Calculated properties

At the revPBE+D3(BJ) level, sphalerite (ZnS) shows an atomic volume of 19.1 Å³/atom. Experiment gives ZnS (F-43m) a volume of 19.78 Å³/atom (diffraction).
At the LDA level, CaCdO₂ [#123] shows an atomic volume of 12.7 Å³/atom.
According to PBEsol, YAsTeSe [#160] has an atomic volume of 26.4 Å³/atom.
At the PBEsol level, InWO₃ [#221] (initialized in the R3c phase) shows an atomic volume of 12.4 Å³/atom.
According to PBEsol, Zr2S3Te [R-3m] has an atomic volume of 24.3 Å³/atom.
According to PBE, HfTiZr₂O₈ [#121] (+0.75% uniaxial deformation along [001]) has an atomic volume of 11.3 Å³/atom.
At the PBEsol level, rock-salt BaO [Fm-3m] shows an atomic volume of 20.9 Å³/atom.
At the PBE level, MgZn₇O₈ [#6] shows an atomic volume of 12.3 Å³/atom.
According to RPBE+D3, wurtzite GaN (biaxially strained by +2% in the (0001) plane) has an atomic volume of 12.4 Å³/atom. In the lab, unstrained GaN (P63mc) shows a volume of 11.52 Å³/atom (diffraction).
At the PBEsol level, Ca2ZnO2Cl2 [I4/mmm] shows an atomic volume of 16.1 Å³/atom.
According to rev-vdW-DF2, CuGe₂SnO₅ [#156] (-0.75% uniaxial deformation along [11̄00]) has an atomic volume of 14.7 Å³/atom.
At the PET-MAD-S 1.6 (machine-learned potential) level, Ta₃TiC₄ [#65] shows an atomic volume of 10.9 Å³/atom.
At the rev-vdW-DF2 level, Bi2AsTe3 [P-3m1] shows an atomic volume of 32.1 Å³/atom.
According to PBE, γ-TiAl [P4/mmm] (-2% uniaxial strain along [100]) has an atomic volume of 16.1 Å³/atom.
At the PBEsol level, BaSr₂Cl₆ [#174] shows an atomic volume of 25.6 Å³/atom.
According to WC, PdNiSi₂ [#11] (biaxially strained by +0.75% in the (001) plane) has an atomic volume of 13.5 Å³/atom.
According to rev-vdW-DF2, MnPtBi [P42/mmc] has an atomic volume of 22.0 Å³/atom.
According to PBEsol, Al₂Ti [#71] has an atomic volume of 16.1 Å³/atom. Experimentally, Al2Ti (Cmmm) has a volume of 16.09 Å³/atom (diffraction).
According to PBE, PtCu₃ [#47] has an atomic volume of 12.9 Å³/atom.
At the PBEsol level, Lu2GaAlO6 [C2/m] shows an atomic volume of 10.8 Å³/atom.
According to PET-MAD-S 1.6 (machine-learned potential), Zr₂CN [#123] has an atomic volume of 12.6 Å³/atom.
According to PET-OMAD-S (machine-learned potential), MgTlH3 [Pm-3m] has an atomic volume of 12.6 Å³/atom.
According to rVV10, GeSSe [P3m1] has an atomic volume of 22.2 Å³/atom.
At the LDA level, LiSn₂B₄ [#38] shows an atomic volume of 15.3 Å³/atom.